{"formula": "orthorhombic ordered InTe₀.₅S₀.₅", "sg": "Ima2", "case": "at 1 GPa", "xc": "r2SCAN meta-GGA", "average volume per atom [Å3/atom]": 28.7}
{"formula": "rhombohedral CdHg₃Mg₂O₆", "sg": "R3", "case": "ε_biax = -1% in the (0001) plane", "xc": "r2SCAN+rVV10", "average volume per atom [Å3/atom]": 14.8}
{"formula": "tetragonal Ga₁₂Hf₂NbV", "sg": "P4mm", "xc": "DFT (PBE)", "average volume per atom [Å3/atom]": 16.5}
{"formula": "trigonal ordered Ga₀.₂₅Al₀.₇₅N", "sg": "P3m1", "xc": "PET-OMAD-S+D3(BJ) (machine-learned potential)", "average volume per atom [Å3/atom]": 10.5}
{"formula": "hexagonal AsCl₂GeK", "sg": "P6̄m2", "case": "at 3 GPa", "xc": "DFT (PBE)", "average volume per atom [Å3/atom]": 27.5}
{"formula": "TaWMo2S8", "sg": "Pmm2", "case": "+1.6% uniaxial strain along [001]", "xc": "PBE+D3(BJ)", "average volume per atom [Å3/atom]": 17.8}
{"formula": "tetragonal AlO₆Sr₂Ta", "sg": "P4/mmm", "xc": "SevenNet-l3i5 (machine-learned potential)", "average volume per atom [Å3/atom]": 12.4}
{"formula": "tetragonal GaHgRe₂", "sg": "P4/mmm", "xc": "r2SCAN meta-GGA", "average volume per atom [Å3/atom]": 16.1}
{"formula": "orthorhombic Pt₂Si₂VZr", "sg": "Pmn2₁", "case": "FM ordering", "xc": "DFT (PBE)", "average volume per atom [Å3/atom]": 15.5}
{"formula": "hexagonal MoN₆W₅", "sg": "P6̄m2", "case": "ε_biax = +1% in the (0001) plane", "xc": "PET-OMat-S (machine-learned potential)", "average volume per atom [Å3/atom]": 10.4}
{"formula": "tetragonal Co₃Fe₂Ni₃", "sg": "P4̄m2", "case": "ε_biax = -1.6% in the (001) plane", "xc": "MEAM (force field)", "average volume per atom [Å3/atom]": 11.1}
{"formula": "rhombohedral CdSeTeZn", "sg": "R3m", "xc": "Stillinger-Weber (force field)", "average volume per atom [Å3/atom]": 28.1}
{"formula": "tetragonal AlInPSb", "sg": "P4̄m2", "case": "uniaxial strain ε = -2% along [100]", "xc": "SevenNet-l3i5 (machine-learned potential)", "average volume per atom [Å3/atom]": 28.0}
{"formula": "tetragonal ordered Mg₀.₂Zn₀.₈O", "sg": "I4̄m2", "case": "at 2.5 GPa", "xc": "PET-OMat-S+D3(BJ) (machine-learned potential)", "average volume per atom [Å3/atom]": 11.9}
{"formula": "tetragonal AsF₅", "sg": "I4/m", "case": "at 1.5 GPa", "xc": "DFT-LDA", "average volume per atom [Å3/atom]": 10.9, "expt.": "AsF5 (P63/mmc) at ambient pressure: volume 15.42 Å³/atom (diffraction)"}
{"formula": "galena (PbS)", "case": "NaCl-type starting structure", "xc": "DFT (PBE)", "average volume per atom [Å3/atom]": 27.5, "expt.": "volume 25.98 Å³/atom (200 K, diffraction)"}